{"formula": "Pb2SSe", "sg": "R-3m", "xc": "LDA", "cell parameter a [Å]": 4.208, "unit-cell parameter c [Å]": 20.60, "mass density [g/cm³]": 8.287, "mean nearest-neighbour distance [Å]": 2.956}
{"formula": "α-aluminium trifluoride", "sg": "R-3c", "xc": "GGA-PBEsol", "cell volume per atom [Å³ per atom]": 11.0, "experiment": "volume = 10.90 Å³/atom (diffraction)"}